Computed values

| formula | space group | case | experiment | method | remark | result |
|---|---|---|---|---|---|---|
| RuWN2 | R-3m | on the lattice of TiWN2 | - | PBEsol | - | density of states within about 0.2 eV of the Fermi energy 0.908 states/eV per atom; mean carrier speed at the Fermi energy 3.425 10⁵ m/s |
| monoclinic Bi₂Cd₃Pd₃ | Pm | - | - | PET-OMAD-S (machine-learned potential) | without LO-TO splitting | highest phonon wavenumber at q = 0 (without LO–TO splitting) 169 cm^-1 |
| GeSi3 | P3m1 | - | - | PBEsol | - | c33 200.9 GPa; c44 46.13 GPa |
| Sc2BiFeO6 | R3 | - | - | PET-OMat-S (machine-learned potential) | - | lowest zone-center optical phonon frequency (negative if imaginary) 122.8 cm^-1 |
| cubic GaCuBaH₆ | F4̄3m | on the lattice of BaCuAlH6 | - | PBEsol | doubtful | average distance from the Ga site to its 6 nearest neighbors 1.900 Å |
| Ag2Cu3NiSn2 | Pm | -3% biaxial strain in the (100) plane | - | PET-OMat-S (machine-learned potential) | - | strain energy 8.373 meV atom⁻¹; average in-plane stress (σ_xx + σ_yy)/2 (tensile > 0) -2.836 GPa |
| HfSTe | - | two-dimensional structure, +2% biaxial strain in its plane | - | PBE | - | calculated E_g (direct) 0.698 eV |
| cubic VS₂ | Pa3̄ | +1% biaxial strain in the (001) plane | - | PBEsol | - | calculated E_g 0.0 eV |
| CuAu-I ordered GaInAs2 | P-4m2 | -0.5% biaxial strain in the (001) plane | - | PET-OMat-S (machine-learned potential) | without LO-TO splitting | highest phonon wavenumber at q = 0 (without LO–TO splitting) 231 cm^-1 |
| phenacite-type Ge₃N₄ | - | +2.4% biaxial strain in the (0001) plane, other dimensions held | - | r²SCAN | doubtful | hole effective mass (harmonic mean over directions) 3.295 m_0 |
| orthorhombic Mo₃WS₈ | Imm2 | -0.75% uniaxial strain along [100] | - | GFN1-xTB (tight binding) | - | average electron effective mass 0.87 m_0 |
| monoclinic GeSSe | P2/m | - | GeSSe (α): density = 4 g/cm³ | r2SCAN+D3(BJ) | - | ρ 4.760 g cm⁻³; mean NN distance 2.458 Å; length of lattice vector a 6.038 Å; b-axis lattice constant 3.507 Å; cell parameter along the c axis 6.052 Å; conventional unit-cell parameter β 90.68 ° |
| orthorhombic CdCaAsI | Pmm2 | on the lattice of CaZnAsI | - | MS2 | - | calculated E_g 1.2 eV |
| Ca4MoCr3O12 | P1 | - | - | PBE+U | - | largest atomic spin magnetic moment 2.840 Bohr magnetons |
| trigonal B₂AlP₂As | P3m1 | - | - | PBE | - | c13 44.21 GPa; c33 288.4 GPa; c44 68.78 GPa |
| orthorhombic EuSr | Cmmm | +4.5% shear strain between [010] and [001] | - | WC | - | density of states within about 0.4 eV of the Fermi energy 2.178 states/eV per atom; largest atomic spin magnetic moment 6.926 Bohr magnetons |
| tetragonal GeSiC₂ | P4̄m2 | -1.5% biaxial strain in the (001) plane | - | GFN1-xTB (tight binding) | - | average electron effective mass 0.38 m_0 |
| WHg₂O₄ | - | two-dimensional structure | - | r²SCAN | - | CBM depth below vacuum 3.7 eV |
| tetragonal InRbS₂ | I4̄2d | - | - | LDA | - | average electron effective mass 0.29 m_0 |
| tetragonal Hf₂LaNaO₆ | I4̄2m | +2% biaxial strain in the (110) plane | - | r²SCAN | doubtful | average electron effective mass 1.34 m_0 |
| rhombohedral LuNaS₂ | R3̄m | +1.5% uniaxial strain along [1-100] | - | PBEsol | without LO-TO splitting | highest phonon wavenumber at q = 0 (without LO–TO splitting) 280 cm^-1 |
| tetragonal ZrOS | P4̄m2 | at 15 GPa | ZrOS (P213) at ambient pressure: volume = 15.40 Å³/atom (diffraction) | LDA | - | atomic volume 14 A^3/atom |
| alpha-GeTe | R3m | +3% biaxial strain in the (0001) plane | unstrained GeTe (Fm-3m): volume = 27.27 Å³/atom (diffraction) | r2SCAN+rVV10 | - | atomic volume 28 A^3/atom |
| cubic Ca₆N₂SbAs | Fm3̄m | +2.4% biaxial strain in the (110) plane | - | PBE | - | atomic volume 23 A^3/atom |
| h-BN | - | -1% biaxial strain in the (0001) plane | BN (hexagonal (layered), P63/mmc): smallest direct gap = 6.42 eV (film, 300 K, photocurrent excitation spectroscopy) | PBE | - | calculated E_g (direct) 3.611 eV |
| tetragonal CdSnSeTe | P4/mmm | - | - | PBE | - | formation energy -0.3 eV/atom |
| cubic AlCu₂Ag | F4̄3m | - | - | PBE | - | density of states within about 0.2 eV of the Fermi energy 0.272 states/eV per atom; mean carrier speed at the Fermi energy 12.32 10⁵ m/s |
| rhombohedral Pb₂OS | R3̄m | - | - | PBEsol | - | formation energy -0.7 eV/atom |
| rhombohedral In₄SiGe₃O₁₄ | R3̄m | -3% uniaxial strain along [1-100] | - | PBE | doubtful | hole effective mass (harmonic mean over directions) 2.471 m_0 |
| cubic Al₃ScN₄ | Pm3̄m | - | - | PBE | - | B_0 229 GPa |
| monoclinic Bi₂IBr | Cm | +4.5% shear strain between [100] and [010] | - | PBE+D3 | - | hole effective mass (harmonic mean over directions) 0.560 m_0; strain energy 4.451 meV atom⁻¹; shear stress component 0.837 GPa |
| trigonal Hf₂SSe₃ | P3m1 | -2% biaxial strain in the (0001) plane | - | MACE-MPA-0+D3(BJ) (machine-learned potential) | without LO-TO splitting | highest phonon wavenumber at q = 0 (without LO–TO splitting) 318 cm^-1 |